Crystal	Symmetry	System	Functional	Remark	Result	experimental value
cubic LuH2	-	-	PET-OMat-S (machine-learned potential)	-	isotropic shear modulus μ (Hill approximation) 58.43 GPa; Hill-averaged Young's modulus 143.7 GPa; second-order elastic constant C11 136.6 GPa; second-order elastic constant C12 64.44 GPa; second-order elastic constant C44 80.74 GPa; VRH Poisson's ratio 0.229	-
KNaF2	P4/mmm, no. 123	-	DFT (PBEsol)	-	isotropic shear modulus μ (Hill approximation) 21.98 GPa; Hill-averaged Young's modulus 55.46 GPa; frequency of the highest optical mode at Γ in the computed cell 292.4 cm^-1; ΔE_mix vs. Fm-3m NaF and Fm-3m KF 69.08 meV per atom; VRH Poisson's ratio 0.261; longitudinal sound velocity vl (polycrystalline) 5.127 km s⁻¹	-
alpha-AlH3	-	at 1.5 GPa	DFT-LDA	-	isotropic shear modulus μ (Hill approximation) 53.38 GPa; Hill-averaged Young's modulus 117.8 GPa; second-order elastic constant C11 107.2 GPa; second-order elastic constant C12 -0.83 GPa; second-order elastic constant C13 26.36 GPa	-
CuPt-ordered InAlP2	R3m	-	PET-OMAD-S (machine-learned potential)	-	isotropic shear modulus μ (Hill approximation) 33.89 GPa; Hill-averaged Young's modulus 88.07 GPa; second-order elastic constant C11 124.9 GPa; second-order elastic constant C12 50.21 GPa; second-order elastic constant C13 42.79 GPa; second-order elastic constant C33 136.9 GPa	-
zinc-blende BP	-	-	DFT (PBEsol)	-	isotropic shear modulus μ (Hill approximation) 163.3 GPa; Hill-averaged Young's modulus 370.7 GPa; second-order elastic constant C11 346.3 GPa; second-order elastic constant C12 80.88 GPa; second-order elastic constant C44 187.6 GPa	shear modulus 157 GPa (polycrystal, derived from nanoindentation modulus and X-ray bulk modulus), Young's modulus 324 GPa, C11 315 GPa (cubic, single crystal, 298 K), C12 83 GPa (single crystal, picosecond interferometry at room temperature), C44 160 GPa (zincblende, 298 K, Brillouin scattering)
ZrTaSi2	R-3m	-	SevenNet-0 (machine-learned potential)	doubtful: it relaxed to a cell whose proportions differ from the given one's by over 8%	isotropic shear modulus μ (Hill approximation) 40.15 GPa; Hill-averaged Young's modulus 110.5 GPa; second-order elastic constant C11 212.6 GPa; second-order elastic constant C12 96.98 GPa; second-order elastic constant C13 139.7 GPa; second-order elastic constant C33 165.9 GPa	-
Hf3ZrN4	Pm-3m	-	PET-OMAD-S (machine-learned potential)	-	isotropic shear modulus μ (Hill approximation) 154.4 GPa; Hill-averaged Young's modulus 387.4 GPa; frequency of the highest optical mode at Γ in the computed cell 531.7 cm^-1; ΔE_mix vs. Fm-3m ZrN and Fm-3m HfN -0.516 meV per atom; VRH Poisson's ratio 0.255; longitudinal sound velocity vl (polycrystalline) 6.160 km s⁻¹	-
BaAuSb	P63/mmc	-	DFT (PBEsol)	-	isotropic shear modulus μ (Hill approximation) 29.75 GPa; Hill-averaged Young's modulus 74.94 GPa; second-order elastic constant C11 120.7 GPa; second-order elastic constant C12 49.83 GPa; second-order elastic constant C13 25.49 GPa; second-order elastic constant C33 61.22 GPa	-
RuAgCu2	P3m1, no. 156	-	PET-OMAD-S (machine-learned potential)	-	isotropic shear modulus μ (Hill approximation) 51.63 GPa; Hill-averaged Young's modulus 140.9 GPa; second-order elastic constant C11 265.9 GPa; second-order elastic constant C12 181.7 GPa; second-order elastic constant C13 103.0 GPa; second-order elastic constant C33 265.5 GPa	-
HfWAlC	P-6m2, no. 187	-	PET-OMAD-S (machine-learned potential)	-	isotropic shear modulus μ (Hill approximation) 106.4 GPa; Hill-averaged Young's modulus 264.1 GPa; second-order elastic constant C11 298.1 GPa; second-order elastic constant C12 91.32 GPa; second-order elastic constant C13 117.6 GPa; second-order elastic constant C33 280.6 GPa	-
MgZn3O4	Pm-3m, no. 221	-	PET-OMAD-S (machine-learned potential)	-	isotropic shear modulus μ (Hill approximation) 86.34 GPa; Hill-averaged Young's modulus 222.2 GPa; frequency of the highest optical mode at Γ in the computed cell 479.7 cm^-1; ΔE_mix vs. Fm-3m MgO and Fm-3m ZnO -7.561 meV per atom; VRH Poisson's ratio 0.287; longitudinal sound velocity vl (polycrystalline) 6.862 km s⁻¹	-
Cu2SiO3	Cmc21, no. 36	-	PET-OMAD-S (machine-learned potential)	-	isotropic shear modulus μ (Hill approximation) 19.03 GPa; Hill-averaged Young's modulus 51.72 GPa; VRH Poisson's ratio 0.359; longitudinal sound velocity vl (polycrystalline) 4.261 km s⁻¹; S-wave velocity of the polycrystalline material 2.001 km s⁻¹; ΘD (elastic) 294.3 K	-